Zr36Ni11BiN12 (No. 25); r2SCAN, at 300 K with vibrations; phonon-corrected volume V at 300 K from the r2SCAN meta-GGA 16.55 Å^3/atom
LaLuTiO5 (No. 62); r2SCAN, at 300 K with vibrations; phonon-corrected volume V at 300 K from the r2SCAN meta-GGA 14.23 Å^3/atom
Mg6CoO7 (No. 148); r2SCAN, at 300 K with vibrations; phonon-corrected volume V at 300 K from the r2SCAN meta-GGA 9.47 Å^3/atom
Hf11Au6N6 (Pmmn); r2SCAN, at 300 K with vibrations; phonon-corrected volume V at 300 K from the r2SCAN meta-GGA 15.40 Å^3/atom
Mg5Zn3O8 (No. 123); r2SCAN, at 300 K with vibrations; phonon-corrected volume V at 300 K from the r2SCAN meta-GGA 9.61 Å^3/atom
LuPuO4 (No. 166); r2SCAN, at 300 K with vibrations; phonon-corrected volume V at 300 K from the r2SCAN meta-GGA 12.39 Å^3/atom
PdHf8Ge4Te8 (R-3m); r2SCAN, at 300 K with vibrations; phonon-corrected volume V at 300 K from the r2SCAN meta-GGA 25.17 Å^3/atom
α-Fe2O3; r2SCAN, at 300 K with vibrations; phonon-corrected volume V at 300 K from the r2SCAN meta-GGA 10.08 Å^3/atom [lab value: volume 10.09 Å³/atom (diffraction)]
CsLi2TlTiO4 (No. 46); r2SCAN+rVV10, at 300 K with vibrations; phonon-corrected volume V at 300 K from the r2SCAN meta-GGA 15.87 Å^3/atom
Cs2GeSe3 (No. 12); r2SCAN+rVV10, at 300 K with vibrations; phonon-corrected volume V at 300 K from the r2SCAN meta-GGA 37.89 Å^3/atom
TiTaAuN (No. 164); r2SCAN, at 300 K with vibrations; phonon-corrected volume V at 300 K from the r2SCAN meta-GGA 14.09 Å^3/atom
Ta5N6 (P6322); r2SCAN, at 300 K with vibrations; phonon-corrected volume V at 300 K from the r2SCAN meta-GGA 11.09 Å^3/atom [lab value: Ta5N6 (P63/mcm): volume 10.92 Å³/atom (diffraction)]